Calculated properties

Calculations on a neutral native O interstitial in theta-aluminium oxide (60-atom supercell, O-rich conditions) with DFT-r2SCAN yield an energy of formation of 2.51 eV.
With PBE+D3, we obtain for the (111) surface of vacancy-ordered double perovskite Cs2SnCl6 (space group Fm-3m) (17.9 Å film) a calculated energy band gap of 2.45 eV. Experimentally, bulk Cs2SnCl6 (Fm-3m) has an optical gap of 4.39 eV (powder, UV-vis absorption edge).
Calculations on the rhombohedral ordered In0.2Ga0.8P0.6As0.4(11-20) surface (space group R3m) (6.0 Å thick) with DFT-PBEsol yield an electron affinity of 4.90 eV.
With EAM (force field), we obtain for the (001) surface of Cu (space group Fm-3m) (10.9 Å film) a surface formation energy of 1.29 J m-2. In the lab, Cu (Fm-3m) shows a mean surface energy of 1.78 J/m².
Calculations on Te substituting for S (next to 3 Nb) in NbSnS4 (space group P-3m1) (1 in 16) with PBE+D3(BJ) yield a unit-cell edge length a of 3.521 Å, a c-axis length of 11.67 Å, an average distance from the dopant site to its 3 nearest neighbors of 2.819 Å and an atomic volume change ΔΩ/Ω0 of 2.828 %.
With rVV10, we obtain for a two-dimensional crystal of hexagonal boron nitride (BN) (space group P-6m2) (2L) (remark: doubtful) an electron affinity of 1.45 eV. In experiments on BN (cubic, F-43m), the electron affinity is -0.3 eV.
Calculations on the wurtzite magnesium monoxide(11-20) surface (space group P6_3mc) (9.9 Å thick) with r2SCAN+D4 yield a surface formation energy of 1.63 J m-2. In the lab, MgO (Fm-3m) shows a mean surface energy of 1 J/m² (298 K).
With vdW-DF2, we obtain for rhombohedral Ag3LiH4F8 (space group R-3m) (remark: doubtful) a mh* (harmonic average over directions) of 8.297 m₀.
With DFT-PBEsol, we obtain for the monoclinic ordered Ge0.5Si0.5O2(010) surface (space group P2_1/c) (4.4 Å thick) a valence band maximum below the vacuum level of 8.67 eV.
Calculations on the (100) face of stishovite (silicon(IV) oxide) (space group P4_2/mnm) (8.5 Å thick) with PBE0@PBE yield a calculated smallest valence-to-conduction band gap at the same k-point of 7.265 eV. When bulk SiO2 (P42/mnm) is measured, the optical gap is 8.75 eV (single crystal, 290 K, optical absorption threshold).
Calculations on the (001) face of platinum (Pt) (11.7 Å thick) with DFT-PBEsol yield a vacuum work function of 5.80 eV. Experimentally, Pt (Fm-3m) has a work function of 5.22 eV (photoelectric).
With DFT-PBE, we obtain for a film, in (11-20) orientation, of AlBN2 (thickness t ≈ 7 Å) an electron affinity of 2.52 eV.
With PBE+rVV10L, we obtain for the beta-germanium(II) telluride(100) surface (6.0 Å thick) (remark: doubtful: it includes the strain energy of another functional's geometry) a surface formation energy of 0.26 J m-2.
Calculations on the CrB-type YGe(001) surface (11.9 Å thick) with DFT-PBEsol yield a near-Fermi-level density of states (DOS, window half-width ≈ 0.2 eV) of 0.527 states/eV per atom.
With DFT-PBE, we obtain for L10 FeNi (space group P4/mmm) a magnetic moment of 1.61 μB per atom. When FeNi (alloy, Fm-3m) is measured, the saturation moment per atom is 1.64 μB (magnetic induction).
Calculations on the tetragonal MoGeSi(110) surface (space group I4mm) (11.5 Å thick) with DFT-PBEsol yield a vacuum work function of 4.27 eV.
Calculations on the monoclinic Au5Li2(100) surface (space group C2/m) (9.4 Å thick) with DFT-PBEsol yield a surface formation energy of 0.79 J m-2.
With PBE0@PBE, we obtain for the monoclinic GeSi2N4(010) surface (space group P2_1/m) (5.9 Å thick) an electron affinity of 3.82 eV.
With DFT-PBEsol, we obtain for cubic Al4Ni3Cu (space group Im-3m) a calculated energy band gap of 0.00 eV.
With DFT-PBEsol, we obtain for the orthorhombic CuBa2O3(001) surface (space group Immm) (19.5 Å thick) (remark: doubtful) a near-Fermi-level density of states (DOS, window half-width ≈ 0.2 eV) of 0.112 states/eV per atom.
With MACE-MPA-0 (machine-learned potential), we obtain for orthorhombic Sn8AuPd (space group C222) (remark: without LO-TO splitting) a highest-frequency Γ mode without LO–TO splitting of 138 1/cm.
Calculations on the rhombohedral ordered Hg0.8Zn0.2S(11-20) surface (space group R3m) (8.3 Å thick) with DFT-PBE yield a calculated smallest valence-to-conduction band gap at the same k-point of 0.936 eV.
With PBE+D3(BJ), we obtain for a neutral Ge vacancy defect (site 2 of 2) in orthorhombic ordered Sn0.25Ge0.5Si0.25O2 (space group Imm2) (cell size N_atoms = 36) a total spin moment per cell of 3.998 μB and a maximum spin magnetic moment on a single atom of 0.858 μB.
Calculations on the bcc strontium(001) surface (16.3 Å thick) with DFT-r2SCAN (remark: doubtful) yield a near-Fermi-level density of states (DOS, window half-width ≈ 0.2 eV) of 1.690 states/eV per atom.